Pb2SSe (R-3m), (11-20) facet, 8.5 Å film by LDA (remark: doubtful: it includes the strain energy of another functional's geometry) => specific surface energy 0.54 J m-2
ThOS (P4/nmm), (100) facet, 7.9 Å film by HSE06 => theoretical band gap 3.22 eV [observed: ThOS (P4/nmm): optical gap 2.22 eV (at an unstated temperature, by optical absorption, on a single crystal)]
InSn (C2/m), (010) facet, 11.8 Å film by PBE => E_vac − E_F 3.81 eV
B1 MnO by LDA (remark: not the ground state) => magnetic moment 2.23 Bohr magnetons per atom
CsCl-type ZnLa, (110) facet, 10.6 Å film by PBE+D4 (remark: doubtful: it includes the strain energy of another functional's geometry) => specific surface energy 0.94 J m-2
HfTi2CN2 (C2) by MACE-MPA-0 (machine-learned potential) => cell volume per atom 10.5 Å^3/atom
Fe3Sn (Fm-3m) by MACE-MPA-0 (machine-learned potential) => K_0 161 GPa
Ti2LaKO6 (I-42m) by SevenNet-l3i5 (machine-learned potential) => cell volume per atom 12.2 Å^3/atom